{"formula": "brookite TiO2", "sg": "Pbca", "case": "(010) surface, 13.8 Å film", "expt.": "TiO2 (anatase, I41/amd): ionisation energy 7.3 eV (valence band maximum relative to vacuum)", "xc": "PBEsol", "ionization potential [eV]": 7.79}
{"formula": "AsPS₃", "sg": "#14", "case": "two-dimensional crystal, 1L", "xc": "HSE06@PBE", "ionization potential [eV]": 6.39}
{"formula": "GeTiO₃", "sg": "#148", "case": "two-dimensional crystal, 1L", "xc": "LDA", "ionization potential [eV]": 5.80}
{"formula": "calcium dichloride", "case": "(001)-oriented slab, around 10 Å in thickness", "xc": "HSE06@PBE", "ionization potential [eV]": 7.80}
{"formula": "Sn3GeS4", "case": "sheet", "xc": "PBEsol", "remark": "doubtful", "ionization potential [eV]": 4.70}
{"formula": "(100)-oriented t-zirconium(IV) oxide surface", "case": "film 7.2 angstroms in thickness", "xc": "PBE", "ionization potential [eV]": 6.01}
{"formula": "Janus SnSSe", "case": "two-dimensional crystal, 1L", "xc": "PBEsol+D3(BJ)+SOC", "remark": "doubtful", "ionization potential [eV]": 6.16}
{"formula": "GaTeCl", "sg": "#58", "case": "two-dimensional crystal, 2-layer slab", "xc": "PBE+D3", "ionization potential [eV]": 6.51}
{"formula": "(110)-oriented sphalerite zinc telluride surface", "case": "film 6.6 angstroms in thickness", "expt.": "ionisation energy 5.76 eV ((110) face)", "xc": "PBE", "ionization potential [eV]": 5.25}
{"formula": "(112̄0)-oriented ordered Ga₀.₅Al₀.₅N surface", "sg": "#156", "case": "film 4.8 angstroms in thickness", "xc": "PBE", "ionization potential [eV]": 5.44}
{"formula": "YGaAlN3", "sg": "P21", "case": "(100) surface, 10.2 Å film", "xc": "PBE", "ionization potential [eV]": 3.77}
{"formula": "(0001)-oriented beta-trisilicon tetranitride surface", "sg": "#176", "case": "film 7.3 angstroms in thickness", "xc": "PBEsol", "ionization potential [eV]": 5.81}